DFT results

1. Zr3Nb3SnSb (space group #146): PET-OMat-S (machine-learned potential) volume 20.6 Å³/atom
2. Cr3TlTe3 (space group P63/m): DFT-PBEsol volume 22.4 Å³/atom
3. Li4CSe6O (space group #157): DFT-PBE volume 18.7 Å³/atom
4. Cd2SSe (space group #187): PBEsol+D3 volume 20.8 Å³/atom
5. Co7ZnO8 (space group #8): PBE+U volume 12.2 Å³/atom
6. HfZrN2 (space group #187), +1% strain applied along the [1-100] axis: DFT-PBE volume 12.0 Å³/atom
7. La2PdCuSb4 (space group #115), under biaxial strain of -1.5% in the (001) plane: DFT-PBEsol volume 24.1 Å³/atom
8. Al2PAs (space group #160), -0.75% strain applied along the [11-20] axis: SevenNet-l3i5+D3(BJ) (machine-learned potential) volume 21.3 Å³/atom
9. BAs (boron arsenide) (space group #194), under biaxial strain of +1.5% in the (0001) plane: GFN1-xTB (tight binding) volume 17.6 Å³/atom; vs lab value: unstrained BAs (F-43m): volume 13.63 Å³/atom (diffraction)
10. NaTmO2 (space group #141), under biaxial strain of +3% in the (001) plane: MACE-MPA-0 (machine-learned potential) volume 13.8 Å³/atom
11. BaSrTi2O6 (BST50) (space group #8), +1% strain applied along the [100] axis: rigid-ion Morse (force field) (remark: doubtful) volume 12.5 Å³/atom
12. SnGe7 (space group #8): DFT-PBE volume 25.7 Å³/atom